First-principles data

crystal	space group	case	measured	functional	result
Hf3Co4Ge4	Immm	-	-	r²SCAN	V/N 14.4 Å³ per atom
nitronium nitrate (N2O5)	-	under 1 GPa	-	HSE06+D3	calculated min. direct gap 3.184 eV
Cu2Ni5Ru	P-6m2	-	-	r²SCAN	near-Fermi-level density of states (DOS, window half-width ≈ 0.2 eV) 1.218 states/eV per atom; spin polarization near EF -64.60 %; max. atomic spin moment ms 0.776 μ_B
CrZnRbF6	P312	-	-	GGA-PBEsol	bulk modulus K 39 GPa
rock-salt YN	Fm-3m	-1% biaxial strain in the (111) plane	unstrained YN (Fm-3m): smallest direct gap = 1.45 eV (powder, optical absorption edge)	evGW0@r2SCAN	calculated min. direct gap 1.274 eV
GaVGe	P3112	-	-	PET-OMat-S (machine-learned potential)	V/N 15.0 Å³ per atom
Bi2PbMg	P4/mmm	-	-	r²SCAN	density ρ 9.212 g/cc; average nearest-neighbour interatomic distance 3.250 angstrom; unit cell dimension a 4.111 angstrom; unit cell dimension c 6.928 angstrom; mean bond length between the Pb site and its 10 nearest neighbours 3.473 angstrom
Ac2SiCl2	P-3m1	-	-	rev-vdW-DF2	heat of formation -1.71 eV atom⁻¹